{"formula": "face-centered cubic palladium", "xc": "r2SCAN meta-GGA", "Drude plasma energy (mean over directions) [eV]": 7.510, "resistivity times mean free path, ρλ (mean over directions) [10⁻¹⁶ Ω m²]": 4.330, "observed": "plasma energy = 5.46 eV (Drude fit by eye to infrared optical constants)"}